Crystal	Space group	System	Method	Remark	Result	expt.
magnesium zinc oxide (MgZn$_2$O$_3$)	I$\bar{4}$m2	-1.5% (110) biaxial strain	HSE12s	-	calculated band gap 3.57 eV	MgZn2O3 (alloy, P63mc): band gap 3.99 eV (film, optical transmission)
In$_3$AlP$_3$Sb	Pmm2	+3% (100) biaxial strain	DFT-r2SCAN	-	lowest optical phonon at the zone centre (negative if imaginary) 63.57 cm⁻¹	-
FrCsAt$_2$	P4/mmm	+0.8% (001) biaxial strain	DFT-r2SCAN	without LO-TO splitting	highest zone-center phonon frequency 51 cm⁻¹	-
intermetallic FeCoAl$_2$	Fm$\bar{3}$m	-	DFT-r2SCAN	without LO-TO splitting	highest zone-center phonon frequency 378 cm⁻¹	-